According to r²SCAN, NiAs-type BaO (P63/mmc) has a lowest zone-center optical phonon frequency (negative if imaginary) of 79.17 1/cm, an average high-frequency dielectric constant of 4.179, a long-wavelength index of refraction (isotropic average) of 2.044 and a birefringence Δn (ne − no) of 0.046. When BaO (Fm-3m) is measured, the electronic permittivity is 3.9 (square of refractive index) and the refractive index is 1.98 (at 589 nm, made by fusion).

According to mBEEF, Mn2SiMoC4 (P3m1) has a mean atomic volume of 11.5 Å³ per atom.

According to HSE06, CaSc2B2O7 (R32) (P = 2 GPa) has a calculated band-gap energy of 6.18 eV.

At the rVV10 level, Ti3Pt (Pm-3n) shows a mean atomic volume of 16.3 Å³ per atom. Measurements on Ti3Pt (Pm-3n) find a volume of 15.91 Å³/atom (diffraction).

According to HSE06, SnSi3CGe3 (Pmm2) (remark: without LO-TO splitting) has a maximum zone-center phonon frequency (no LO-TO splitting) of 733 1/cm.

At the LDA level, hexagonal diamond Si (remark: without LO-TO splitting) shows a maximum zone-center phonon frequency (no LO-TO splitting) of 507 1/cm. In the lab, it shows a highest zone-centre phonon of 516 cm⁻¹ (4-layer polytype, powder, Raman at room temperature).

At the B3PW91 level, Cs3KAu4 (Pm-3m) shows a calculated lowest direct bandgap of 2.691 eV.

At the LDA level, HgMoO4 (C2/c) (+2.4% biaxial strain parallel to (100)) shows a calculated lowest direct bandgap of 2.495 eV.

According to LDA, Cu3Au-type MnNi3 (uniaxially strained by -2% along [110]) has a calculated band-gap energy of 0.00 eV. In the lab, unstrained MnNi3 (ordered fcc, Pm-3m) shows a band gap of 0 eV (metallic, no gap).

According to HISS, TiPtS2Se2 (P-3m1) (remark: doubtful) has a calculated lowest direct bandgap of 0.992 eV.

According to r²SCAN, Zr6NiIn2 (P-62m) has an a-axis length of 8.084 Å, a c lattice constant of 3.437 Å, a D_calc of 7.134 g/cm^3, a mean nearest-neighbour distance of 2.844 Å and a mean In–neighbor distance (11 nearest neighbors) of 3.124 Å.

At the HISS level, Cu2ZnSnSe4 (I-42m) shows a calculated band-gap energy of 1.00 eV. Measurements on Cu2ZnSnSe4 (kesterite) find a band gap of 1.0 eV (direct).

According to PBEsol, IrSnTe (P21/c) (-4.5% biaxial strain parallel to (001)) (remark: doubtful: the gap is so narrow that the bands may be crossed or inverted) has a calculated band-gap energy of 0.12 eV.

According to rVV10, Ga2SnGeSe2 (R3m) has an a-axis length of 4.100 Å, a c lattice constant of 34.18 Å, a D_calc of 4.892 g/cm^3 and a mean nearest-neighbour distance of 2.552 Å.

According to HSE06, Ba2Ag (I4/mmm) has a lowest zone-center optical phonon frequency (negative if imaginary) of 50.06 1/cm.

At the LDA level, B2NP (P3m1) (+1% biaxial strain parallel to (10-10)) shows a mean atomic volume of 8.7 Å³ per atom.